Computed values

Task: estimate the HSE06+D3 result for Mg2SeBr2 [R-3m].
Answer: theoretical smallest direct gap 4.46 eV, crystal density 4.15 g cm⁻³ and formation energy ΔE<sub>cp</sub> relative to the most competing phases 7 meV/atom

Task: estimate the hybrid DFT (HSE06) result for LiLuO<sub>2</sub> [Pnnm].
Answer: theoretical smallest direct gap 6.14 eV and crystal density 7.72 g cm⁻³

Task: estimate the hybrid DFT (HSE06) result for Cs<sub>3</sub>Ag<sub>3</sub>P<sub>2</sub> [R-3m].
Answer: theoretical smallest direct gap 2.12 eV

Task: estimate the DFT-PBE result for Cs<sub>2</sub>CdHfS<sub>4</sub> [Fddd].
Answer: theoretical smallest direct gap 2.83 eV

Task: estimate the hybrid DFT (HSE06) result for LuOCl (lutetium oxychloride) [P4/nmm].
Answer: theoretical smallest direct gap 6.58 eV

Task: estimate the hybrid DFT (HSE06) result for Ba<sub>3</sub>Lu<sub>2</sub>O<sub>5</sub>Se [P4/mmm].
Answer: theoretical smallest direct gap 3.62 eV, crystal density 7.08 g cm⁻³ and formation energy ΔE<sub>cp</sub> relative to the most competing phases 8 meV/atom

In the lab, Ta2O5 (Amm2) shows a band gap of 4.0 eV (powder, diffuse reflectance).
Task: estimate the hybrid DFT (HSE06) result for Ta<sub>2</sub>O<sub>5</sub> (tantalum pentoxide) [I4<sub>1</sub>/amd].
Answer: theoretical smallest direct gap 4.32 eV

Q: What does hybrid DFT (HSE06) give for K2BeGe3 [Imm2]?
A: The theoretical smallest direct gap is 0.59 eV.

Q: What does hybrid DFT (HSE06) give for LiMgAlF<sub>6</sub> [P-31c]?
A: The theoretical smallest direct gap is 10.30 eV.

Q: What does hybrid DFT (HSE06) give for SrCa<sub>2</sub>TeO<sub>6</sub> [P2<sub>1</sub>]?
A: The theoretical smallest direct gap is 5.58 eV.

Task: estimate the DFT-PBEsol result for ordered Rb<sub>0.4</sub>Na<sub>0.6</sub>N<sub>3</sub> [P-1].
Answer: theoretical smallest direct gap 4.08 eV

In experiments on HgIBr (alloy, Cmc21), the band gap is 2.7 eV (approximate absorption edge from UV-vis diffuse reflectance).
Q: What does hybrid DFT (HSE06) give for HgIBr (mercury(II) bromide iodide) [P2<sub>1</sub>]?
A: The theoretical smallest direct gap is 2.90 eV.

Experimentally, AgCl (Fm-3m) has a density of 5.56 g/cm³ (single crystal, 293 K). Experimentally, AgCl (phase not stated) has a smallest direct gap of 5.46 eV (4.2 K, exciton peak plus binding energy, optical absorption).
Task: estimate the hybrid DFT (HSE06) result for B2 silver chloride.
Answer: theoretical smallest direct gap 3.48 eV, crystal density 5.93 g cm⁻³ and formation energy ΔE<sub>cp</sub> relative to the most competing phases 166 meV/atom

Task: estimate the DFT (r2SCAN) result for LuMg2TaN4 [C2/c].
Answer: theoretical smallest direct gap 1.65 eV

As measured, MnF2 (rutile, P42/mnm) has a band gap of 9.0 eV.
Task: estimate the hybrid DFT (HSE06) result for MnF<sub>2</sub> (manganese(II) fluoride) [Pbcn].
Answer: theoretical smallest direct gap 5.03 eV

In the lab, HgIn2Te4 (I-4) shows a band gap of 0.86 eV (defect chalcopyrite, 298 K, structure assignment uncertain), a band gap of 0.86 eV (defect chalcopyrite (uncertain), 298 K) and a density of 6.3 g/cm³ (defect chalcopyrite (uncertain)).
Q: What does HSEsol give for defect chalcopyrite HgIn<sub>2</sub>Te<sub>4</sub>?
A: The theoretical smallest direct gap is 1.28 eV, the bandgap calculated with spin–orbit coupling (SOC) is 0.97 eV, the crystal density is 6.48 g cm⁻³ and the formation energy ΔE<sub>cp</sub> relative to the most competing phases is -17 meV/atom.